Formula, Symmetry, System, observed, Functional, Volume [Å³ per atom]
KTaWN4, I-4, -, -, HSE06 hybrid DFT, 21.0
WB2Se2S2, P3m1, -, -, rev-vdW-DF2, 16.7
Nb2Sb3S4F, P-6m2, -, -, vdW-DF-cx, 20.5
Cu2SiSe3, Cmc21, spin-unpolarized, -, r2SCAN meta-GGA, 20.7
olivine-type disodium tetrafluoroberyllate, -, -, volume 12.49 Å³/atom (diffraction), r²SCAN+rVV10, 12.1
Hg2CdBr6, C222, -, -, r²SCAN+rVV10, 32.6
Tl4Ta2S11, P-1, -, volume 25.74 Å³/atom (diffraction), r²SCAN+rVV10, 25.4
Rb2NaYCl6, Fm-3m, -, -, r²SCAN+rVV10, 29.3
ordered Hf0.5Zr0.5Se2S, Pm, -, -, r²SCAN+rVV10, 22.5
BiTeI, P-3m1, -, -, rev-vdW-DF2, 38.3
SrBePF, P4/nmm, -, -, r2SCAN meta-GGA, 16.3
SnP2S6, Fdd2, -, -, r²SCAN+rVV10, 25.7
rubidium hydroselenide, P63mc, -, -, r2SCAN meta-GGA, 31.2
ZnGeBr2F2, C2, -, -, r²SCAN+rVV10, 24.1
silver pyrotungstate, P-1, -, volume 13.88 Å³/atom (diffraction), r2SCAN meta-GGA, 13.5
KSbP2Se6, P21, -, volume 27.52 Å³/atom (diffraction), r²SCAN+rVV10, 27.4
argentic oxide, P4/mbm, -, AgO (C2/c): volume 13.31 Å³/atom (diffraction), r2SCAN meta-GGA, 13.7
YCoNiB2, I-4m2, -, -, r2SCAN meta-GGA, 11.7
TlPbI3, Cmcm, -, volume 40.81 Å³/atom (diffraction), r²SCAN+rVV10, 40.6
RbLiHfSe3, Cmcm, -, -, r2SCAN meta-GGA, 25.8
ZnNb2S4, Pmc21, -, -, r²SCAN+rVV10, 18.6
TaOCl3, P42/mnm, -, -, r2SCAN meta-GGA, 24.4
SrGeTeS, Pmn21, -, -, r2SCAN meta-GGA, 27.9
tetragonal TaNi3, -, -, volume 12.26 Å³/atom (diffraction), r2SCAN meta-GGA, 12.0